First-principles data

When LaSbAs [No. 187] is calculated with DFT (r2SCAN), the formation energy from the elements is -0.83 eV atom⁻¹. When ordered Cd₀.₇₅Mg₀.₂₅Se₀.₇₅Te₀.₂₅ [No. 156] is calculated with PET-MAD-S 1.6 (machine-learned potential), the cell volume per atom is 29.9 Å^3/atom. When Ta₂MgC [No. 166] is calculated with DFT (r2SCAN), the formation energy from the elements is -0.34 eV atom⁻¹. When MgB2GeO6 [R-3] is calculated with PET-OMAD-S (machine-learned potential), the cell volume per atom is 8.7 Å^3/atom. When VCo₂Si₂ [No. 139] is calculated with DFT (PBEsol) (remark: without LO-TO splitting), the highest Γ-point phonon frequency is 590 cm-1. When Sn₃CaBaO₈ [No. 8] is calculated with DFT (PBEsol) (remark: without LO-TO splitting), the highest Γ-point phonon frequency is 609 cm-1. Experimentally, MgSeO4 (phase not stated) has a formation enthalpy of -968.51 kJ/mol (298 K). When MgSeO4 [I-4] is calculated with DFT (LDA), the formation energy from the elements is -1.59 eV atom⁻¹. We ran hybrid DFT (HSE06) on B4P3Sb [P3m1] (+0.5% uniaxial strain along [1-100]) and found that its calculated direct band gap is 1.889 eV. We ran r²SCAN+rVV10 on BaSeSO₆ [No. 146] (+1.6% (0001) biaxial strain, out-of-plane dimension fixed) and found that its calculated direct band gap is 4.504 eV. When Ba2RuAlO6 [Fm-3m] (+4.5% shear strain between [110] and [001]) is calculated with DFT (r2SCAN) (remark: not the ground state), the net magnetic moment μ is 0.30 μB per atom. When ordered Ga₀.₈In₀.₂N [No. 71] is calculated with DFT (r2SCAN), the effective mass of electrons is 0.28 mₑ. We ran DFT (PBEsol) on ordered Cd₀.₂Zn₀.₈O [No. 160] and found that its wavenumber of the lowest-lying optical phonon at the Brillouin zone centre (negative if imaginary) is 36.99 cm-1. We ran DFT (r2SCAN) on TiZn5 [Cmmm] (on the lattice of HfZn5) (remark: without LO-TO splitting) and found that its highest Γ-point phonon frequency is 244 cm-1. When GeSi2C2Sn [P3m1] (+3.6% shear strain between [1-100] and [11-20]) is calculated with DFT (LDA), the density of states within about 0.2 eV of the Fermi energy is 0.143 states/eV per atom. Experimentally, Sn3PtBa (I4mm) has a = 4.85 Å (single crystal, single-crystal X-ray diffraction). We ran DFT (r2SCAN) on Sn₃PtBa [No. 107] and found that its density ρ is 8.427 g/cm^3, its average nearest-neighbor distance ⟨dNN⟩ is 2.862 Å, its lattice parameter a is 4.934 Å, its c is 11.15 Å and its average Pt-site bond length (5 nearest neighbors) is 2.691 Å. When Sr2RuH6 [Fm-3m] (+1% biaxial strain in the (001) plane) is calculated with DFT (r2SCAN), the wavenumber of the lowest-lying optical phonon at the Brillouin zone centre (negative if imaginary) is 131.6 cm-1, the average ε∞ is 3.978, the static refractive index n(0) averaged over directions is 1.994 and the optical anisotropy Δn (ne − no) is -0.004. When Sn₂ZnY [No. 129] (under biaxial strain of +0.5% in the (001) plane) is calculated with TM, the density of states within about 0.2 eV of the Fermi energy is 0.411 states/eV per atom. We ran DFT (PBEsol) on PdTa [No. 129] (under biaxial strain of -1.5% in the (001) plane) (remark: without LO-TO splitting) and found that its highest Γ-point phonon frequency is 203 cm-1. When Ga₂Pt₃Sr [No. 191] is calculated with DFT (PBEsol), the calculated energy band gap is 0.00 eV. When ordered Cd₀.₅Zn₀.₅SnAs₂ [No. 82] (6 GPa) is calculated with DFT (r2SCAN), the wavenumber of the lowest-lying optical phonon at the Brillouin zone centre (negative if imaginary) is 41.30 cm-1. When ordered MgGe₂TeS₀.₅Se₁.₅ [No. 8] is calculated with DFT (PBEsol), the cell volume per atom is 22.6 Å^3/atom. We ran BEEF-vdW on MgAgSr₂ [No. 38] and found that its formation energy from the elements is -0.18 eV atom⁻¹. We ran hybrid DFT (HSE06) on ordered Mg₀.₂₅Cd₀.₂₅Zn₀.₅O [No. 25] and found that its calculated direct band gap is 2.242 eV. We ran HSE06+D3 on BSCl [No. 11] and found that its average distance from the Cl site to the atoms in its nearest-neighbour shell is 1.757 Å. When In₃BAsSb₃ [No. 6] is calculated with MACE-MPA-0 (machine-learned potential), the wavenumber of the lowest-lying optical phonon at the Brillouin zone centre (negative if imaginary) is 28.70 cm-1. We ran DFT (r2SCAN) on CdAu₅ [No. 189] and found that its formation energy from the elements is -0.10 eV atom⁻¹. We ran DFT (PBEsol) on Pt₂InSi₂ [No. 12] and found that its cell volume per atom is 16.9 Å^3/atom. When Al₃Rh [No. 59] is calculated with TPSS, the cell volume per atom is 14.4 Å^3/atom. When ordered In₀.₅Ga₀.₅S [No. 31] is calculated with HLE17, the effective mass of electrons is 0.35 mₑ. When ordered Mg₀.₂₅Cd₀.₇₅S₀.₅Se₀.₅ [No. 160] (1.5 GPa) is calculated with DFT (r2SCAN), the wavenumber of the lowest-lying optical phonon at the Brillouin zone centre (negative if imaginary) is 26.81 cm-1, the average ε∞ is 5.435 and the static refractive index n(0) averaged over directions is 2.331. When CoNi2Cu3Sn6 [R-3] is calculated with hybrid DFT (HSE06), the formation energy from the elements is -0.06 eV atom⁻¹. When silver(II) sulfate (AgSO₄) [No. 82] is calculated with hybrid DFT (HSE06), the formation energy from the elements is -0.83 eV atom⁻¹.